DFT results

At the r2SCAN level, Sn2TiO4 in P42/mbc shows a theoretical widest gap in the density of states around EF of 1.245 eV and a theoretical highest occupied to lowest unoccupied eigenvalue gap of 1.245 eV. Experiment gives it a band gap of 1.5 eV (powder, surface photovoltage spectroscopy).